Cu2MgO4 (I41/amd) / r2SCAN+U+rVV10 / ΔEf -1.22 eV/atom
monoclinic Ba2YAg5S6 (C2/m) / DFT (r2SCAN) / rigidity modulus 23 GPa / E-modulus 62 GPa
monoclinic Y3Zn7Ga4 (C2/m), Be_{i} / DFT (r2SCAN) / volume occupied by a single inserted Be atom 19.1 Å3 / ΔM_tot of the cell on adding one Be atom 0.00 μ_B
Y3Ga5O12 (Ia-3d), (100) surface / DFT (r2SCAN) (remark: may be polar) / surface energy γ 1.70 J/m²
hexagonal InTi3N2 (P63/mmc), (10-10) slab / the study of adsorption in HSE06 (starting from r2SCAN's structures) / H adsorption energy (HSE06) -0.55 eV / energy of adsorption of OH from the Heyd–Scuseria–Ernzerhof (HSE06) functional -1.493 eV / atomic hydrogen adsorption energy minus OH adsorption energy with the HSE06 hybrid functional 0.94 eV
hexagonal Ti3GeN2 (P63/mmc) / DFT (r2SCAN) / crystallographic density Dx 5.83 g/cc / signed distance to the hull of all other phases (positive above) 22 meV per atom / cohesive energy 6.08 eV/atom / D(EF) 0.42 per eV per atom
InAlBi2 (P-4m2), (100) surface / r2SCAN+rVV10 / surface energy γ 0.50 J/m²
rhombohedral Ba4O3 (R-3m) / optB88-vdW / interlayer slip barrier per unit area 0.26 meV/Å² / sliding energy barrier (higher value if there are two interlayer gaps) 0.26 meV/Å²
NaSmCoWO6 (P21) / r2SCAN+U / incompressibility 143 GPa
Sr3Ir (P-31m) / r2SCAN+rVV10 / rigidity modulus 6 GPa / E-modulus 16 GPa
rhombohedral Ti8N5 (R-3m) / DFT (r2SCAN) / incompressibility 212 GPa
monoclinic Ag2InGaTe2Se2 (C2) / DFT (r2SCAN) / minimum directional electron effective mass 0.09 m_0 / largest principal value of the conduction-band effective mass tensor 0.10 m_0 / splitting between the lowest and next conduction bands at the conduction band minimum 2.02 eV / smallest vertical gap to the next band up among states near the conduction band edge 1.92 eV / splitting between the spin-up and spin-down conduction band minima 0.00 eV / lowest hole effective mass in any crystal direction 0.65 m_0
hexagonal CaRh6GeSb3 (P-6m2) / DFT (r2SCAN) / incompressibility 166 GPa
Sm8Pd7InSb16 (I-4m2) / DFT-PBEsol (remark: 4f moments left out) / net magnetic moment μ 0.00 μ_B/atom
tetragonal MgBeSn2P4 (I-4), (213) slab / r2SCAN+rVV10 (remark: may be polar) / surface energy γ 1.07 J/m²
C15 YIr2 (Fd-3m) / r2SCAN+rVV10 / ΔEf -0.85 eV/atom [observed: formation enthalpy = -178.2 kJ/mol (powder, direct synthesis calorimetry at 1473 K)]
Rb2PdS8 (I41/acd) / r2SCAN+rVV10 / net magnetic moment μ 0.00 μ_B/atom
MgSc2Te4 (Fd-3m) / hybrid DFT (HSE06) / computed bandgap 1.16 eV
cubic Gd3ScO6 (Ia-3) / DFT (r2SCAN) / computed smallest valence-to-conduction band separation at the same k-point 3.76 eV
orthorhombic bismuth antimonate (Pnna) / r2SCAN+rVV10 / crystallographic density Dx 8.22 g/cc / signed distance to the hull of all other phases (positive above) 7 meV per atom / cohesive energy 4.37 eV/atom
orthorhombic Hf4AlC2 (Cmcm) / DFT (r2SCAN) / rigidity modulus 115 GPa / E-modulus 280 GPa
monoclinic SrCa3Sn4O12 (Pm) / DFT (r2SCAN) / crystallographic density Dx 5.76 g/cc / signed distance to the hull of all other phases (positive above) 8 meV per atom / cohesive energy 5.25 eV/atom
Ge5Si11 (P1), interstitial Mg / DFT (r2SCAN) / volume occupied by a single inserted Mg atom 10.3 Å3 / ΔM_tot of the cell on adding one Mg atom 0.00 μ_B
orthorhombic Ba2MnO4 (Pnma) / DFT (r2SCAN) / crystallographic density Dx 5.64 g/cc / signed distance to the hull of all other phases (positive above) 78 meV per atom / cohesive energy 5.27 eV/atom
orthorhombic HfGeS3 (Pnma), (101) slab / r2SCAN+rVV10 / surface energy γ 0.22 J/m²
tetragonal germanium ditelluride (I-42d), (100) slab / r2SCAN+rVV10 / surface energy γ 0.40 J/m²
triclinic CuIn3Se5 (P1) / DFT (r2SCAN) / net magnetic moment μ 0.00 μ_B/atom
orthorhombic MnFeAl12 (Amm2), Vac_{Mn} (q = 0), Mn-rich / DFT (r2SCAN) / defect formation enthalpy ΔHf 2.26 eV
orthorhombic sodium tetrabromogallate (Pnma) / r2SCAN+rVV10 / net magnetic moment μ 0.00 μ_B/atom
orthorhombic Rh2ZrSi (Cmcm) / DFT (r2SCAN) / computed bandgap 0.00 eV
tetragonal K2FeF6 (I4/mmm) / r2SCAN+U / cell volume per atom 15.0 Å³/atom
orthorhombic La3Mg7In4 (Immm) / DFT (r2SCAN) / ΔEf -0.38 eV/atom